DFT results

Task: estimate the HSE06 hybrid DFT result for TiSiC2 [Pmc2_1, no. 26].
Answer: calculated band gap 1.39 eV

Q: What does MACE-MPA-0 (machine-learned potential) give for AlSb [P63/mmc] (-2% biaxial strain in the (0001) plane) (remark: without LO-TO splitting)?
A: The top optical phonon is 223 cm⁻¹.
Experimentally, unstrained AlSb (F-43m) has a highest zone-centre phonon of 319 cm⁻¹ (infrared reststrahlen reflectivity).

Q: What does BEEF-vdW give for Hf2ZrS5Se [Cm, no. 8]?
A: The volume is 24.9 Å³ per atom.

Q: What does DFT (PBEsol) give for In2Al2PSb3 [Pmm2, no. 25]?
A: The energy of formation is -0.13 eV per atom.

Task: estimate the PBEsol+SOC result for Fe8B3C [P422].
Answer: density of states within about 0.4 eV of the Fermi level 0.831 states/eV per atom, largest spin moment on one atom 1.890 μB and largest orbital moment on one atom, in size 0.043 μB

Task: estimate the HSE06 hybrid DFT result for Ba2SrAg [P4/mmm, no. 123] (remark: doubtful: it includes the strain energy of another functional's geometry).
Answer: energy of formation -0.11 eV per atom

Q: What does AFQMC give for boron nitride [R3m, no. 160]?
A: The cohesive energy is 6.788 eV/atom.
Experimentally, BN (phase not stated) has a cohesive energy of 6.68 eV per atom (tetrahedrally bonded form).

Q: What does DFT (PBEsol) give for La4Ga4SeS [C2/m, no. 12]?
A: The bulk modulus is 76 GPa.

Q: What does SCAN+rVV10 give for VPd2Al [Fm-3m, no. 225] (remark: not the ground state)?
A: The calculated band gap is 0.00 eV.

Q: What does HSE06+D3(BJ) give for Na2ThCl6 [P-31m, no. 162]?
A: The mean electron mass is 1.47 electron masses.

Task: estimate the r2SCAN meta-GGA result for SrAuAg [P-6m2, no. 187].
Answer: volume 26.0 Å³ per atom

Task: estimate the r2SCAN meta-GGA result for NiAuPb2 [P-3m1] (-2.4% biaxial strain in the (10-10) plane) (remark: without LO-TO splitting).
Answer: top optical phonon 219 cm⁻¹

Task: estimate the r2SCAN+D3(BJ) result for MgAu2Se4 [I41/a].
Answer: calculated smallest direct gap 0.663 eV

Q: What does HSE06 hybrid DFT give for SrRh2B2N [I4/mmm, no. 139] (pressurized to 2.5 GPa)?
A: The density of states within about 0.2 eV of the Fermi level is 0.135 states/eV per atom.

Q: What does DFT (PBEsol) give for D019 WIr3 [P6_3/mmc, no. 194]?
A: The resistivity from phonons at 300 K (in the basal plane) is 17.65 μΩ cm, the resistivity from phonons at 300 K (along c) is 14.18 μΩ cm, the electron-phonon coupling constant λ is 0.364 and the electrons' mean free path at 300 K is 7.260 nm.

Task: estimate the SevenNet-l3i5 (machine-learned potential) result for BaAuSn2Ge [I4mm, no. 107].
Answer: bulk modulus 50 GPa